Calculated properties

rock-salt HfN | optB88-vdW | cell volume per atom 11.6 A^3/atom [experiment: volume 11.53 Å³/atom (diffraction)]